First-principles data

CaAg5In7 (space group Imm2) by DFT (r2SCAN) → cell volume per atom 21.9 A^3/atom
Pd4CuSb (space group Cmmm) by DFT (r2SCAN) → G-modulus 30 GPa, elastic modulus (E) 84 GPa
(100) CsBiCdTe3 surface (space group Cmcm) by band alignment in G0W0 (on r²SCAN's bands) (remark: a learned potential puts a cut that couldn't be used 0.05 J/m² lower) → IP (G0W0) 5.63 eV, G0W0 electron affinity 4.11 eV
orthorhombic-I hafnium dioxide by DFT (r2SCAN) → magnetic moment per atom 0.00 μB/atom
(0001) Hf3GaC2 surface (space group P6_3/mmc) by DFT (r2SCAN) → meta-GGA (r2SCAN) adsorption energy for *O -3.794 eV
V3Si2O8 (space group P2_1/c) by DFT (r2SCAN) → volumetric mass density 3.94 g/cm3, decomposition energy ΔE_d (compound minus competing phases) 46 meV atom⁻¹, E_coh per atom 6.27 eV per atom
Ti2TaMo2 (space group R-3m), (11-20) surface by PET-MAD, on structures that it relaxed and DFT didn't (remark: on (11−20), with the saddle 0.53 eV below the gas) → H2O dissociation barrier starting from the gas-phase molecule, with energies and relaxed structures from a machine-learned interatomic potential 0.00 eV
Fe15CoP64 (space group C2) by DFT (r2SCAN) (remark: the magnetic order is undecided) → largest site-resolved magnetic moment 0.42 μ_B, saturation magnetisation μ_0M_s 0.00 T, energy change from FM to the most stable non-FM ordering -1 meV per magnetic atom
α′-Ag3In (space group Pm-3m), (111) surface by DFT (r2SCAN) → E_vac − E_F 4.41 eV
ZrPd5Si (space group P4/mmm) by DFT (r2SCAN) → cell volume per atom 15.7 A^3/atom
vacancy-ordered double perovskite Cs2SnBr6 (space group Fm-3m) by an optimally tuned hybrid (PBE-based, with a spin-orbit correction) → computed band gap indirectness (E_dir − E_g) from the optimally tuned hybrid 0.00 eV
LiBaCa2 (space group P4mm) by DFT (r2SCAN) → E_form 0.02 eV per atom
Y4SeS3 (space group P63/mmc) by DFT (r2SCAN) → relative area of the {0001} form in the equilibrium morphology 4.9 %
Rh2CrSn (space group I4/mmm) by DFT (r2SCAN) → G-modulus 93 GPa, elastic modulus (E) 240 GPa
GeSe (germanium monoselenide) (space group Cmcm) by hybrid DFT (HSE06) → computed direct band gap 1.13 eV, computed E_gap with SO coupling 0.75 eV; vs observed: GeSe (Pnma): smallest direct gap 1.15 eV (single crystal, room-temperature absorption), band gap 1.08 eV (powder, optical reflectance)
Ni5Pt2 (space group C2/m) by DFT (r2SCAN) → cell volume per atom 12.1 A^3/atom